Simulation summary

formula  symmetry  case  functional  remark  result  experiment
ThFe2Si2  I4/mmm, tetragonal  -  r²SCAN+rVV10  doubtful: it includes the strain energy of another functional's geometry  formation energy per atom -0.5 eV per atom  -
MgHg3S2Se2  R3m  -  PBEsol+D3(BJ)  without LO-TO splitting  highest Γ-point phonon frequency 330 cm-1  -
VSi3C4  R3m  -  SevenNet-l3i5 (machine-learned potential)  -  lowest q = 0 optical phonon frequency ν_opt (minus sign if imaginary) 102.6 cm-1  -
Bi2O2Se (bismuth oxyselenide)  I4/mmm, tetragonal  -  MACE-MPA-0 (machine-learned potential)  -  formation energy per atom -1.1 eV per atom  formation enthalpy -437.7 kJ/mol, or -0.9072 eV/atom (298 K, temperature dependence of measured decomposition pressure)
Pt9AlSn2  P4/mmm, tetragonal  -  N12  -  computed electronic band gap 0.0 eV  -
Sm3MnAs2  Pnma, orthorhombic  -  PBE  -  mean atomic volume 24 Å³/atom  -
Cd4S2SeTe  P3m1, trigonal  uniaxially strained by -3% along [0001]  MACE-MPA-0 (machine-learned potential)  -  mean atomic volume 30 Å³/atom  -
Ga4Se3S2  C2/m, monoclinic  -  PBEsol  -  mean atomic volume 20 Å³/atom  -
CoPt  Amm2  -  PET-OMat-S (machine-learned potential)  -  mean atomic volume 14 Å³/atom  CoPt (P4/mmm): volume 13.34 Å³/atom (diffraction)
K3RhClF5  Cm, monoclinic  -  r²SCAN+SOC  doubtful  me* 4.23 m₀  -
In5GaN3As3  P3m1, trigonal  -  PBEsol  -  density of states within about 0.4 eV of the Fermi energy 0.318 states/eV per atom  -
YCu2Sn2  P4/nmm, tetragonal  under biaxial strain of -1% in the (001) plane  rMS-RPBEl  -  density of states within about 0.2 eV of the Fermi energy 0.328 states/eV per atom  -